Calculated properties

Crystal	Symmetry	Case	experiment	Theory	Remark	Computed min. direct gap [eV]
MgZn2Te3	P-4m2	+6.75% shear strain between [100] and [001]	-	PBE+D3(BJ)	-	1.366
W3MoSe8	Pmm2, No. 25	+3% uniaxial strain parallel to [010]	-	GLLB-SC	-	1.557
TiGeO4	P-4m2, No. 115	-	-	PBE	-	2.023
Zn2As2O7	C2/m, No. 12	+2.4% (010) biaxial strain	-	HSE06@PBE	-	3.854
SnPbO3	Amm2, No. 38	-3.6% (001) biaxial strain	unstrained SnPbO3 (Fd-3m): band gap = 2.8 eV (powder, UV-vis diffuse reflectance)	PBEsol	-	2.482
GeSi3O8	C2/m, No. 12	-	-	r2SCAN	-	4.901
monoclinic AlGaO3	C2/m	-	AlGaO3 (alloy, R-3c): band gap = 6.45 eV (film, XPS energy-loss onset)	HSE06@PBE	-	5.364
GeBiSb3S7	P3m1, No. 156	-	-	HSE06@PBE	-	0.799
Pb3HfTi2O9	P4mm, No. 99	-	-	PBE	doubtful: it relaxed to a cell whose proportions differ from the given one's by over 8%	2.586
MgZn2O3	P3m1, No. 156	+1.5% (10-10) biaxial strain	MgZn2O3 (alloy, P63mc): band gap = 3.99 eV (film, optical transmission)	LDA	-	1.256
Cu3TeS3Cl	R3m, No. 160	-0.8% (10-10) biaxial strain	-	PW91	-	0.901
rock-salt InN	Fm-3m, No. 225	-	InN (P63mc): band gap = 0.7 eV (photoluminescence)	r2SCAN+rVV10	-	1.315
HfO2	P42/nmc	-	HfO2 (monoclinic, P21/c): smallest direct gap = 5.61 eV (powder, 300 K, diffuse reflectance)	HSE06@PBE	-	6.531
Al3AsSb2	Imm2, No. 44	-	-	r2SCANh	-	1.998
Si2GeN4	P2_1/m, No. 11	-2% uniaxial strain parallel to [100]	-	HSE06@PBE	-	5.540
AlTaO4	Cmmm	-	-	r2SCAN	-	2.329
layered LiCoO2	-	+3% uniaxial strain parallel to [0001]	-	r2SCANh	-	3.441
Ba2HfZrO6	P4/mmm, No. 123	-1.5% [110] uniaxial strain, lateral dimensions fixed	-	PBEsol	-	3.416
CdZn3O4	P3m1, No. 156	+1.5% (0001) biaxial strain	CdZn3O4 (alloy, P63mc): band gap = 2.46 eV (film, near-band-edge luminescence)	WC	-	0.151
Ga2AlPAs2	P3m1, No. 156	-0.75% (11-20) biaxial strain	-	HSE06@PBE	-	1.921
Ga5As4Sb	Cm, No. 8	+3% uniaxial strain parallel to [010]	-	PW91	doubtful: the gap is so narrow that the bands may be crossed or inverted	0.138
ZrPtSe4	-	2D sheet	-	LDA	doubtful: the gap is so narrow that the bands may be crossed or inverted	0.472
Cd2ZnS3	I-4m2, No. 119	-3% (001) biaxial strain	-	PBE	-	1.193
Mg3Zn5O8	Pm, No. 6	-	-	r2SCAN+D4	-	1.996
CaF2	Fm-3m	-0.5% uniaxial strain along [001]	unstrained CaF2 (Fm-3m): smallest direct gap = 12.1 eV (far-UV reflectance)	PBE+D3(BJ)	-	7.497
CuPt-ordered In2PAs	-	+3% (10-10) biaxial strain	-	HSE06	-	0.365
BeHgZn2Te4	Pm	+4.5% biaxial strain in the (001) plane	-	HSE06@PBE	-	1.295
Li7SbO6	R3, No. 146	-	-	PBE	-	3.913
Sn3GeSi2N8	Pm	-	-	PBE0@PBE	-	3.227
SiGe	P-6m2	+1.6% biaxial strain in the (0001) plane	-	GW (G0W0 from PBE)	-	0.797
InSc2AlO6	R3, No. 146	+1% (0001) biaxial strain	-	PBEsol	-	3.547
hexagonal WSi2	-	-4.5% biaxial strain parallel to (0001), zero out-of-plane strain	-	HSE06	-	1.214